First-principles data

HSE06+D3 predicts that Ge1 H4 I3 N1 (space group R3) has a V/N of 25.0 A^3/atom.
DFT (PBEsol) gives HgAsP (space group R3m) an E_form of 0.09 eV atom⁻¹.
DFT (PBEsol) predicts that B12 Sc1 (space group Fm-3m) (at 6 GPa) has a V/N of 7.5 A^3/atom. Experimentally, B12 Sc1 (Fm-3m) at ambient pressure has a volume of 7.80 Å³/atom (diffraction).
DFT (PBEsol) predicts that Co2 Ga3 Ni1 (space group P4/mmm) ((001)-plane biaxial strain: -0.5%) has a V/N of 11.7 A^3/atom.
PET-MAD-S 1.6 (machine-learned potential) gives Cd1 Mg2 Te5 Zn2 (space group I-4m2) (remark: without LO-TO splitting) an ω_max(Γ) of 304 cm⁻¹.
hybrid DFT (HSE06) gives Sr2HgPAs (space group Cmc21) a computed smallest valence-to-conduction band gap at the same k-point of 0.907 eV.
hybrid DFT (HSE06) predicts that Ru1 Ta1 Ti2 (space group Ama2) has a computed energy gap of 0.00 eV.
DFT (r2SCAN) predicts that Fe2 Pd2 Pt3 (space group C2/m) has an electronic density of states near the Fermi level (within about 0.2 eV) of 0.840 states/eV per atom, a DOS spin polarization near EF of -46.40 % and a largest atomic spin magnetic moment of 3.370 μB.